First-principles data

DFT-PBEsol run on monoclinic Li2PtO3 (lithium platinum oxide) (C2/m), uniaxial [100] strain of +2.25% (remark: without LO-TO splitting) finished: maximum zone-center phonon frequency (no LO-TO splitting) = 593 cm^-1
DFT-PBEsol run on Mg5Se3Te2 (R3m) (remark: without LO-TO splitting) finished: maximum zone-center phonon frequency (no LO-TO splitting) = 321 cm^-1
DFT-PBEsol run on tetragonal SrRh2P2 (strontium rhodium phosphide) (I4/mmm), fixed BaRh2P2 cell (remark: without LO-TO splitting) finished: maximum zone-center phonon frequency (no LO-TO splitting) = 369 cm^-1
DFT-r2SCAN run on In4Al3NP6 (R3m) (remark: without LO-TO splitting) finished: maximum zone-center phonon frequency (no LO-TO splitting) = 528 cm^-1
PET-OMat-S (machine-learned potential) run on tetragonal MgHgZn2Se4 (magnesium mercury zinc selenide) (P-4m2), -4.5% biaxial (001) strain at constant perpendicular cell length (remark: without LO-TO splitting) finished: maximum zone-center phonon frequency (no LO-TO splitting) = 348 cm^-1
PET-OMat-S (machine-learned potential) run on orthorhombic MgCd2Zn2Te5 (magnesium cadmium zinc telluride) (Imm2) (remark: without LO-TO splitting) finished: maximum zone-center phonon frequency (no LO-TO splitting) = 272 cm^-1
DFT-PBEsol run on Pb2BiSbSe5 (Cm) (remark: without LO-TO splitting) finished: maximum zone-center phonon frequency (no LO-TO splitting) = 170 cm^-1
DFT-PBEsol run on orthorhombic intermetallic TaMoPt4 (Pmmm) (remark: without LO-TO splitting) finished: maximum zone-center phonon frequency (no LO-TO splitting) = 199 cm^-1
DFT-PBEsol run on triclinic CaBaGe4O10 (P1) (remark: without LO-TO splitting) finished: maximum zone-center phonon frequency (no LO-TO splitting) = 815 cm^-1
r2SCAN+D3(BJ) run on triclinic InBr2I (P-1), under an applied pressure of 2 GPa (remark: without LO-TO splitting) finished: maximum zone-center phonon frequency (no LO-TO splitting) = 252 cm^-1
DFT-PBEsol run on stannite Cu2ZnSiTe4 (I-42m) (remark: without LO-TO splitting) finished: maximum zone-center phonon frequency (no LO-TO splitting) = 345 cm^-1
DFT-r2SCAN run on ZnBeSe2 (I-42d), +4.5% shear strain between [110] and [001] (remark: without LO-TO splitting) finished: maximum zone-center phonon frequency (no LO-TO splitting) = 519 cm^-1
r2SCAN+D3(BJ) run on Ti4Ta4Se3S (I4mm) (remark: without LO-TO splitting) finished: maximum zone-center phonon frequency (no LO-TO splitting) = 334 cm^-1
DFT-r2SCAN run on cubic intermetallic CuAl (Pm-3m) (remark: without LO-TO splitting) finished: maximum zone-center phonon frequency (no LO-TO splitting) = 262 cm^-1
DFT (LDA) run on monoclinic Ca3CoC4 (calcium cobalt carbide) (C2/m) (remark: without LO-TO splitting) finished: maximum zone-center phonon frequency (no LO-TO splitting) = 1668 cm^-1
DFT-r2SCAN run on tetragonal Sr2NbO4 (strontium niobium oxide) (I4/mmm), under an applied pressure of 10 GPa (remark: without LO-TO splitting) finished: maximum zone-center phonon frequency (no LO-TO splitting) = 718 cm^-1
DFT-HSE06 run on wolframite-type TaGaO4 (P2/c), under biaxial strain of +1.2% in the (001) plane (remark: without LO-TO splitting) finished: maximum zone-center phonon frequency (no LO-TO splitting) = 836 cm^-1
DFT-r2SCAN run on Li2O (Fm-3m), +1.6% biaxial strain in the (110) plane (remark: without LO-TO splitting) finished: maximum zone-center phonon frequency (no LO-TO splitting) = 540 cm^-1 [observed: unstrained Li2O (antifluorite, Fm-3m): highest zone-centre phonon 520 cm⁻¹ (powder, Raman spectroscopy)]
PET-MAD-S 1.6+D3(BJ) (machine-learned potential) run on monoclinic CsHS (P2_1/m) (remark: without LO-TO splitting) finished: maximum zone-center phonon frequency (no LO-TO splitting) = 2630 cm^-1
rVV10 run on monoclinic PtZrS3Se (Cm) (remark: without LO-TO splitting) finished: maximum zone-center phonon frequency (no LO-TO splitting) = 360 cm^-1
DFT-PBEsol run on orthorhombic intermetallic YCu3Al2 (Cmmm) (remark: without LO-TO splitting) finished: maximum zone-center phonon frequency (no LO-TO splitting) = 433 cm^-1
DFT-PBEsol run on monoclinic AlGa2P2As (Cm) (remark: without LO-TO splitting) finished: maximum zone-center phonon frequency (no LO-TO splitting) = 429 cm^-1
DFT-PBEsol run on tetragonal BeHgS2 (beryllium mercury sulfide) (P-4m2) (remark: without LO-TO splitting) finished: maximum zone-center phonon frequency (no LO-TO splitting) = 532 cm^-1
DFT-PBEsol run on tetragonal intermetallic NiCu2Al (P4/mmm) (remark: without LO-TO splitting) finished: maximum zone-center phonon frequency (no LO-TO splitting) = 321 cm^-1